First-principles data

| Crystal | Space group | Case | experimental value | Theory | Remark | Ionization energy [eV] |
|---|---|---|---|---|---|---|
| trigonal Al3As2Sb(11-20) | P3m1 | 6.2 Å film | - | vdW-DF2 | - | 5.15 |
| In2PAs | R3m | (11-20) surface, 10.6 Å film | - | DFT (LDA) | - | 5.09 |
| sodium copper indium phosphide (Na2CuInP2) | - | (001) slab, about 7 Å thick | - | DFT (LDA) | - | 2.55 |
| strontium telluride (SrTe) | - | (110) slab, about 9 Å thick, with Ba for the outermost Sr | - | DFT (LDA) | - | 3.89 |
| orthorhombic Cd2HgSTe2(010) | Imm2 | 8.9 Å film | - | DFT-r2SCAN | - | 5.51 |
| red HgI2 | - | 2D sheet, 5 layers | - | r²SCAN+D4 | - | 6.26 |
| tetragonal strontium hafnium titanium oxide (Sr2HfTiO6) | I4/m | (100)-oriented surface, 11.2 Å film | - | PBE+U | - | 5.97 |
| trigonal aluminum gallium nitride (Al5GaN6) | P31m | (10-10)-oriented surface, 9.4 Å film | - | DFT-PBEsol | - | 5.89 |
| BiSbTe3 | - | 2D sheet | - | DFT-PBEsol | - | 5.15 |
| double perovskite O6Sr2WZn(010) | P21/c | 11.2 Å film | - | DFT-r2SCAN | - | 6.27 |
| trigonal gallium aluminum nitride (GaAlN2) | P3m1 | (11-20)-oriented surface, 9.5 Å film | - | DFT (LDA) | - | 6.14 |
| TiSSe | P-3m1 | sheet, 2 layers | - | DFT (LDA) | - | 6.40 |
| YScN2 | C2/m | (010) surface, 8.3 Å film | - | DFT-r2SCAN | - | 2.99 |
| SnGeSeO3 | - | sheet | - | DFT-PBE | - | 6.71 |
| PbHfS3 | Pnma | (010) surface, 3.8 Å film | - | DFT-HSE06 | - | 7.03 |
| monoclinic O2Zr(100) | - | 5.1 Å film | - | DFT-r2SCAN | - | 7.64 |
| SnGeSeTe | R3m | (11-20) surface, 19.1 Å film | - | DFT-PBEsol | - | 4.70 |
| trigonal cesium indium iodide (CsInI2) | P-3m1 | (10-10)-oriented surface, 9.0 Å film | - | HSE06@PBE | - | 5.65 |
| rhombohedral Bi2Te3 | R-3m | 2D sheet, 2 layers | Bi2Te3 (R-3m): ionisation energy 5.3 eV (photoemission threshold) | DFT (LDA) | - | 5.15 |
| Ba2PCl | R-3m | (11-20) surface, 4.6 Å film | - | HSE06@PBE | - | 3.44 |
| trigonal indium gallium arsenide (In2GaAs3) | P3m1 | (11-20)-oriented surface, 4.3 Å film | - | DFT-r2SCAN | - | 5.40 |
| Si2N2O | Cmc21 | (110) surface, 14.2 Å film | - | DFT-PBE | - | 6.69 |
| InGaSeTe | P3m1 | sheet, 2 layers | - | PBEsol+D3(BJ) | doubtful | 4.72 |
| rhombohedral cesium oxide (Cs2O) | R-3m | (11-20)-oriented surface, 8.5 Å film | - | HSE06@PBE | - | 3.13 |
| hexagonal tungsten sulfide (WS2) | P63/mmc | 2D sheet, 1 layer | WS2 (R3m): ionisation energy 5.74 eV (film, 1 layer) | DFT-HSE06 | - | 6.06 |
| CdZnSSe | P3m1 | (11-20) surface, 4.1 Å film | - | PBEsol+D3(BJ) | - | 6.17 |
| tetragonal BrN3SnTi2(110) | P4/mmm | 4.3 Å film | - | DFT-PBEsol | - | 5.30 |
| rhombohedral lutetium gallium oxide (LuGaO3) | R3c | (11-20)-oriented surface, 5.4 Å film | - | DFT-r2SCAN | - | 6.59 |
| GeS | - | 2D sheet | - | DFT (LDA) | - | 5.47 |
| molybdenum sulfide (MoS2) | - | neutral S antisite on the Mo site in a sheet, under +1.5% of biaxial strain in its plane, 36-atom cell | - | DFT-PBE | - | 5.58 |
| BaSrO2 | P4/mmm | (110) surface, 13.6 Å film | - | PBE+rVV10L | - | 3.13 |
| Bi4Sb2Te9 | - | neutral Bi antisite on the Sb site in a sheet, 30-atom cell | - | DFT-r2SCAN | - | 5.38 |